Within GW (G₀W₀@PBE), SnSiO4 [Cmmm] ((001) plane strained biaxially by -1%) is found to have a theoretical smallest direct gap of 4.339 eV.
Within DFT-LDA, zinc-blende AlAs [F-43m] (-1.5% biaxial strain in the (110) plane) is found to have an energy relative to the unstrained cell of 4.947 meV/atom and a mean in-plane stress, positive in tension of -2.389 GPa.
Within r2SCAN meta-GGA, BaSrTi2O6 [Cm] (remark: doubtful: it includes the strain energy of another functional's geometry) is found to have a formation energy of -3.45 eV per atom.
Within DFT (PBE), CdZnSeTe [R3m] ((0001) plane strained biaxially by +1.6%, remaining dimensions unchanged) is found to have an energy relative to the unstrained cell of 4.458 meV/atom and a mean in-plane stress, positive in tension of 1.570 GPa.
Within DFT (PBE), VWO5 [Pmn2_1] (ferromagnetic) is found to have a lattice constant a of 3.813 Å, a lattice constant b of 3.975 Å, a lattice constant c of 12.20 Å, a density of 5.654 g/cm³ and a mean distance to the nearest neighbour of 1.792 Å.
Within DFT (PBE), Y2GaCd2As [Amm2] (remark: doubtful) is found to have a density of states within about 0.2 eV of the Fermi level of 0.342 states/eV per atom.
rock-salt HgTe [Fm-3m] (R-3m before relaxation) was studied in DFT (PBE) (remark: doubtful), where its energy relative to the P3221 structure equals 86.13 meV/atom.
Experiment gives Au (Fm-3m) a C44 of 42 GPa (fcc, 298 K), a Poisson's ratio of 0.44 (293 K), a longitudinal speed of sound of 3280 m/s (fcc, 293 K), a transverse speed of sound of 1.2 km/s (approximate) and a Debye temperature of 165 K (fcc). face-centered cubic Au was studied in TPSS, where its elastic constant C44 equals 41.25 GPa, its Poisson's ratio (Hill average) equals 0.422, its longitudinal speed of sound in a polycrystal equals 3.283 km/s, its transverse speed of sound in a polycrystal equals 1.207 km/s and its elastic Debye temperature equals 157.3 K.
Within DFT-LDA, Hg6S2SeTe3 [Cm] (+2% biaxial strain in the (001) plane) is found to have a theoretical band gap of 0.00 eV.
Within PET-OMat-S (machine-learned potential), TiNiAl2 [Pmc21] (remark: without LO-TO splitting) is found to have a highest zone-center phonon frequency of 402 cm⁻¹.
Within r2SCAN meta-GGA, LiCuTi4S8 [F-43m] (+1% uniaxial strain along [111]) (remark: doubtful) is found to have a density of states within about 0.4 eV of the Fermi level of 0.477 states/eV per atom.
Cu2OS [P-6m2] (external pressure of 10 GPa) was studied in PET-OMat-S (machine-learned potential), where its volume equals 11.2 Å³ per atom.
HfSiN2O [Cc] was studied in SevenNet-0+D3(BJ) (machine-learned potential), where its lowest optical phonon at the zone centre (negative if imaginary) equals 101.0 cm⁻¹.
Within PET-OMat-S (machine-learned potential), CuGa4 [Im-3m] is found to have a volume of 18.9 Å³ per atom.
WPF [P-6m2] (external pressure of 1 GPa) was studied in rev-vdW-DF2, where its volume equals 14.7 Å³ per atom.
GaAlP2 [R3m] was studied in CHGNet 0.3.0 (machine-learned potential), where its volume equals 20.9 Å³ per atom.
SnSi3Ge4 [Cc] was studied in MACE-MPA-0 (machine-learned potential), where its volume equals 23.4 Å³ per atom.
Experiment gives Cd0.5Zn0.5S0.5Se0.5 (wurtzite, P63mc) a band gap of 2.43 eV (film, 300 K, optical transmission). Within DFT-LDA, CdZnSSe [P3m1] ((0001) plane strained biaxially by -0.75%) is found to have a theoretical band gap of 0.53 eV.
Mg5ZnO6 [Cmmm] ((001) plane strained biaxially by -0.5%) was studied in DFT (PBEsol), where its static dielectric constant equals 11.5.
Ca2FeI6 [Fm-3m] was studied in DFT-LDA, where its density equals 5.387 g/cm³, its mean distance to the nearest neighbour equals 2.775 Å, its lattice constant a equals 10.34 Å and its mean distance from the Ca site to its 12 nearest neighbours equals 3.657 Å.
In the lab, BP (F-43m) shows a volume of 11.68 Å³/atom (diffraction). Within PW91, wurtzite BP is found to have a volume of 12.0 Å³ per atom.
Ca2Si2S3Te3 [C2/m] was studied in DFT-LDA, where its volume equals 23.5 Å³ per atom.
A 2D sheet of HfSnSe4 was studied in DFT (PBEsol), where its work function equals 5.81 eV.
Ca2MnSi2O7 [P-42_1m] was studied in r2SCAN meta-GGA, where its largest spin moment on one atom equals 4.500 μB.
Within HSEsol, HfTiS2Se2 [C2] is found to have a theoretical band gap of 2.04 eV.
A 2D sheet of As2STe2 (with the lattice vectors of Sb2STe2) was studied in DFT (PBE) (remark: doubtful), where its ionization potential equals 6.34 eV.
Within DFT (PBE), LaFePtGe2 [I-4m2] is found to have a volume of 19.1 Å³ per atom.
A 2D sheet of SnIn2Te4 was studied in DFT (PBE) (remark: without LO-TO splitting), where its highest zone-center phonon frequency equals 150 cm⁻¹.
Within r2SCAN meta-GGA, GeSiO4 [Cmmm] is found to have a static dielectric constant of 11.8.
Cs2AuMnCl6 [P-3m1] was studied in r2SCAN meta-GGA (remark: doubtful: it includes the strain energy of another functional's geometry), where its formation energy equals -1.50 eV per atom.
Within r2SCAN meta-GGA, Rb4Mg3MnF12 [R-3m] is found to have a net magnetic moment of 0.25 μB per atom.
AgIn [Pm] ((001) plane strained biaxially by -1.6%) was studied in SevenNet-l3i5 (machine-learned potential), where its volume equals 21.5 Å³ per atom.